Task: estimate the r²SCAN result for potassium orthovanadate [P63, no. 173].
Answer: theoretical band gap 3.7 eV

Q: What does HSE give for Si39C41 [P-4, no. 81]?
A: The theoretical band gap is 2.2 eV.

Q: What does HSE give for Zr2Cr2SiO12 [C2/c, no. 15]?
A: The theoretical band gap is 3.1 eV.

Q: What does HSE give for Bi5La3O12 [I-43m, no. 217]?
A: The theoretical band gap is 3.9 eV.

Q: What does HSE give for La3AlO6 [Cmc21]?
A: The theoretical band gap is 5.8 eV.

Q: What does HSE give for Ga23ReB8N32 [P1]?
A: The theoretical band gap is 1.8 eV.

In experiments on Cu3PSe4 (Pmn21), the band gap is 1.35 eV (optical band gap).
Q: What does HSE give for enargite-type copper selenophosphate?
A: The theoretical band gap is 1.3 eV.

Q: What does HSE give for SnTiCu2Cs2O6 [P21/m, no. 11]?
A: The theoretical band gap is 2.5 eV.

Q: What does HSE give for GaHoBa2Se5 [Cmc21, no. 36] (remark: 4f levels left out)?
A: The theoretical band gap is 2.0 eV.

Q: What does DD-r2SCANH with spin-orbit coupling give for BaAgCuGeS4 [I-4]?
A: The theoretical band gap is 2.3 eV.

Task: estimate the r²SCAN result for Nb8Sn3SrO24 [P1, no. 1].
Answer: theoretical band gap 2.1 eV

Task: estimate the DD-RSH-CAM with spin-orbit coupling result for Zn2CdF6 [P42/mnm, no. 136].
Answer: theoretical band gap 9.5 eV